Calculated properties

- TaRhCo2 [P4/mmm]: DFT (r2SCAN) ΔH_f -0.24 eV atom⁻¹
- ordered GeS0.5Se1.5 [C2]: LAK (remark: doubtful: it includes the strain energy of another functional's geometry) ΔH_f -0.34 eV atom⁻¹
- VMoTe4 [P2/m]: PET-OMat-S (machine-learned potential) ΔH_f -0.22 eV atom⁻¹
- Y3Se4, free-standing 2D crystal: WC ΔH_f -1.84 eV atom⁻¹
- Sc2HgS2Te2 [R3m]: MACE-MPA-0 (machine-learned potential) (remark: doubtful: it includes the strain energy of another functional's geometry) ΔH_f -0.85 eV atom⁻¹
- Pd3Ni5 [P2/m]: MACE-MPA-0 (machine-learned potential) ΔH_f 0.05 eV atom⁻¹
- HfTaN2 [P-6m2]: SevenNet-l3i5 (machine-learned potential) ΔH_f -1.46 eV atom⁻¹
- ordered Hf0.5Zr0.5S2 [Pmmn]: DFT (PBEsol) ΔH_f -1.38 eV atom⁻¹
- ZrVC2 [C2/m]: PET-OMat-S (machine-learned potential) ΔH_f -0.56 eV atom⁻¹
- BiSbS2 [P3m1]: PBE+D3(BJ) ΔH_f -0.35 eV atom⁻¹
- RbKSe3 [Cmc21]: DFT (PBEsol) ΔH_f -0.80 eV atom⁻¹
- BiScO3 (bismuth scandate) [Pm-3m]: DFT (PBEsol) (remark: doubtful: it includes the strain energy of another functional's geometry) ΔH_f -2.11 eV atom⁻¹
- Ta3Nb4WC4 [P3m1]: DFT (PBEsol) ΔH_f -0.55 eV atom⁻¹
- Gd2TiAlO6 [P4/mmm]: DFT (PBEsol) ΔH_f -3.26 eV atom⁻¹
- SbNiO3 [P4mm]: DFT-LDA (remark: doubtful: it includes the strain energy of another functional's geometry) ΔH_f -1.05 eV atom⁻¹
- ordered GaTe0.5Se0.5 [P-6m2]: DFT (r2SCAN) (remark: doubtful: it includes the strain energy of another functional's geometry) ΔH_f -0.53 eV atom⁻¹
- ZrSiC2 [R3m]: WC ΔH_f 0.01 eV atom⁻¹
- Ti3Pt3Ga2B [Amm2]: DFT (r2SCAN) (remark: doubtful: it includes the strain energy of another functional's geometry) ΔH_f -0.62 eV atom⁻¹
- Zr4NbN5 [R-3m]: DFT (r2SCAN) ΔH_f -1.83 eV atom⁻¹
- Pt4GeSi3 [Pm]: DFT (PBEsol) (remark: doubtful: it includes the strain energy of another functional's geometry) ΔH_f -0.66 eV atom⁻¹
- InAl2P2As [P3m1]: MS2 ΔH_f -0.52 eV atom⁻¹
- LaScGe [I4/mmm]: DFT (r2SCAN) (remark: doubtful: it includes the strain energy of another functional's geometry) ΔH_f -0.81 eV atom⁻¹
- LiIn3 [P63/mmc]: optB86b-vdW (remark: doubtful: it includes the strain energy of another functional's geometry) ΔH_f -0.14 eV atom⁻¹
- Ta2NbN3 [P-62m]: DFT (r2SCAN) ΔH_f -1.38 eV atom⁻¹
- PbZnTe2 [P-4m2]: PET-MAD-S 1.6+D3(BJ) (machine-learned potential) ΔH_f -0.33 eV atom⁻¹
- LaOCl (lanthanum oxychloride) [P4/nmm]: SevenNet-0 (machine-learned potential) ΔH_f -3.24 eV atom⁻¹ [observed: formation enthalpy = -993.7 kJ/mol (powder, 298 K)]
- Gd2TlSi3 [Fddd]: PBE+U ΔH_f -0.31 eV atom⁻¹
- AuAlTeSe [P4/nmm]: MACE-MPA-0 (machine-learned potential) ΔH_f -0.19 eV atom⁻¹
- Pb2SnZrO6 [Fm-3m]: MACE-MPA-0 (machine-learned potential) ΔH_f -2.04 eV atom⁻¹
- SnS2 [Fd-3m]: PBE+D3(BJ)+SOC (remark: doubtful: it includes the strain energy of another functional's geometry) ΔH_f -0.52 eV atom⁻¹ [observed: SnS2 (P-3m1): formation enthalpy = -167.4 kJ/mol (298 K)]
- CuFe5Pt2 [Cmmm]: MACE-MPA-0 (machine-learned potential) ΔH_f -0.07 eV atom⁻¹
- α-titanium aluminum carbide 312: r2SCAN+rVV10 (remark: doubtful: it includes the strain energy of another functional's geometry) ΔH_f -0.91 eV atom⁻¹